Compound, Space group, Method, Result, observed
MoReS2Te2, P3m1, PBE+D3(BJ), mass density 8.316 g/cc; average nearest-neighbour interatomic distance 2.506 Å; unit-cell edge length a 3.284 Å; lattice parameter c 12.86 Å; Re-site bond length averaged over the 6 nearest neighbours 2.571 Å, -
SnAg3, Pm-3m, PBEsol, mass density 10.11 g/cc; average nearest-neighbour interatomic distance 2.950 Å; unit-cell edge length a 4.172 Å; Sn-site bond length averaged over the 12 nearest neighbours 2.950 Å, SnAg3 (Pmmn): density = 9.83 g/cm³ (aged filings)
InBiLa2O6, P-6m2, PBE, mass density 6.773 g/cc; average nearest-neighbour interatomic distance 2.267 Å; unit-cell edge length a 3.924 Å; lattice parameter c 12.82 Å; In-site bond length averaged over the 2 nearest neighbours 2.086 Å, -
Ru4YLaSb4, C2/m, PBE, mass density 8.529 g/cc; average nearest-neighbour interatomic distance 2.746 Å; unit-cell edge length a 11.93 Å; b-axis length 4.440 Å; lattice parameter c 8.867 Å; conventional unit-cell parameter β 111.8 degrees, -
NaHS (sodium hydrosulfide), P21/m, PBEsol, mass density 1.881 g/cc; average nearest-neighbour interatomic distance 1.772 Å; unit-cell edge length a 3.803 Å; b-axis length 4.504 Å; lattice parameter c 5.857 Å; conventional unit-cell parameter β 99.44 degrees, "a = 3.916, b = 4.454, c = 5.938 Å (4 K, neutron powder diffraction, on the paper's own axes); NaHS (rhombohedral, R-3m): density = 1.79 g/cm³"
Cs2SeBr6 (cesium hexabromoselenate), Fm-3m, PBEsol, mass density 4.489 g/cc; average nearest-neighbour interatomic distance 2.844 Å; unit-cell edge length a 10.68 Å; Cs-site bond length averaged over the 12 nearest neighbours 3.779 Å, -
ordered Mg0.5Hg0.5Se0.5Te0.5, P3m1, PBE, mass density 5.612 g/cc; average nearest-neighbour interatomic distance 2.719 Å; unit-cell edge length a 4.491 Å; lattice parameter c 7.310 Å; Mg-site bond length averaged over the 4 nearest neighbours 2.713 Å, -
GaScLa2O6, P-6m2, PBE, mass density 5.458 g/cc; average nearest-neighbour interatomic distance 2.088 Å; unit-cell edge length a 3.796 Å; lattice parameter c 11.91 Å; Ga-site bond length averaged over the 2 nearest neighbours 1.855 Å, -